Q: What does r2SCAN meta-GGA give for V2Cr2C3 (C2/m, #12)?
A: The crystallographic density Dx is 5.84 g/cm³, the formation energy with respect to competing phases is 37 meV per atom, the E_coh per atom is 5.91 eV atom⁻¹ and the total density of states (TDOS) at EF is 0.64 per eV per atom.

Task: estimate the phonons alone in r2SCAN, at 300 K result for In6Se3S2 (R-3m, #166).
Answer: conduction-electron mean free path at 300 K calculated with r2SCAN plus any correction for spin-orbit interaction 5.6 nm and ρph(300 K) 106.86 micro-ohm cm

Task: estimate the r2SCAN, with HSE06's ε∞ result for Na2MnGeO4 (Pc).
Answer: static relative permittivity 6

Q: What does r2SCAN+rVV10 give for Sr3AlSb3 (Cmce, #64)?
A: The lattice thermal conductivity along the a axis at 300 K from the Boltzmann transport equation with r2SCAN is 1.35 W/(m·K), the b-axis κl at T = 300 K obtained by solving the BTE with the r²SCAN functional is 1.50 W/(m·K), the κL along c at 300 K (r2SCAN-BTE) is 1.75 W/(m·K), the mean free path above which phonons carry half of the heat at 300 K (Boltzmann transport, r²SCAN) is 31.4 nm, the Tr(κL)/3 of the isotopically pure material at 300 K (BTE, r2SCAN functional) is 1.54 W/(m·K) and the τ_4ph⁻¹/τ_tot⁻¹ for heat-carrying modes (r2SCAN-BTE, T = 300 K) is 7.0 %.
In the lab, it shows a thermal conductivity of 1.1 W/(m K) (polycrystal, 297 K, less the electrons' part).

Task: estimate the r2SCAN meta-GGA result for the (321) surface of ZrMo7 (Im-3m).
Answer: surface energy per unit area 3.0 J m-2

Q: What does r2SCAN meta-GGA give for CdIn3AsTe4 (P1, #1)?
A: The static relative permittivity is 12.

Q: What does r2SCAN meta-GGA give for MgCo2 (Fd-3m, #227)?
A: The mean atomic volume is 13 A^3/atom.

Q: What does r2SCAN meta-GGA give for rock-salt SnAs (Fm-3m)?
A: The 300 K resistivity of 8-nm-wide square nanowires calculated with the r²SCAN functional is 15.9 micro-ohm cm.